DFT results

According to r2SCAN meta-GGA, FeCuGa (P4/nmm) has a formation energy from the elements of -0.1 eV/atom.
At the r²SCAN+rVV10 level, the (001) surface of Ca3Al2O6 (I4/mmm) shows an ionization potential of 4.5 eV.
At the r2SCAN meta-GGA level, Sr3SbBO3 (P63/mmc) shows an atomic volume of 21 A^3/atom.
According to r²SCAN+rVV10, SrGa4O7 (C2/c) has an atomic volume of 14 A^3/atom. When SrGa4O7 (C2/c) is measured, the volume is 14.11 Å³/atom (diffraction).